Simulation summary

Compound; Space group; Case; expt.; Functional; Volume per atom [Å3/atom]
tetragonal Co₄SbSc₅; P4/mmm; -; -; SevenNet-l3i5 (machine-learned potential); 17.1
tetragonal cesium uranate (Cs₂UO₄); I4/mmm; -; -; SevenNet-0 (machine-learned potential); 21.4
orthorhombic C₁₄H₈Se₂; Pbca; -; volume = 11.95 Å³/atom (293 K, diffraction); r2SCAN+rVV10; 11.3
triclinic C₉H₅N; P1̄; 3 GPa; C9H5N (P-1) at ambient pressure: volume = 11.28 Å³/atom (120 K, diffraction); PET-OMAD-S+D3(BJ) (machine-learned potential); 8.7
tetragonal CdMgSi₄Y₆; P4/mmm; -; -; MACE-MPA-0 (machine-learned potential); 23.4
rhombohedral BGa₄NP₄; R3m; -; -; MACE-MPA-0 (machine-learned potential); 17.2
Ba2Bi2O5; P21/c; -; -; GGA-PBEsol; 18.4
tetragonal CoCu₂Ni₂; I4mm; -; -; PET-OMat-S (machine-learned potential); 11.2
hexagonal GeHf₃Si₂Ta₃; P6̄2m; -; -; DFT-LDA; 17.0
monoclinic Nb₂PtV₂; P2/m; -; -; r²SCAN; 15.5
monoclinic Ge₃Ir₂Ni₂Si; Pm; -; -; PET-OMat-S (machine-learned potential); 14.7
Hf5C4O; Immm; -; -; HSE; 12.4
orthorhombic AsIn₄NP₂; Pmm2; -; -; mBEEF; 23.5
monoclinic Al₂NPSn₆; C2/m; -; -; PET-OMat-S (machine-learned potential); 22.6
trigonal hydrogen hexacyanocobaltate(III) (CoC₆N₆H₃); P3̄1m; -; -; HSE; 12.7
triclinic C₂₈H₂₄N₂O₄S₄; P1̄; 2 GPa; C28H24N2O4S4 (P-1) at ambient pressure: volume = 10.78 Å³/atom (296 K, diffraction); r2SCAN+D3(BJ); 9.1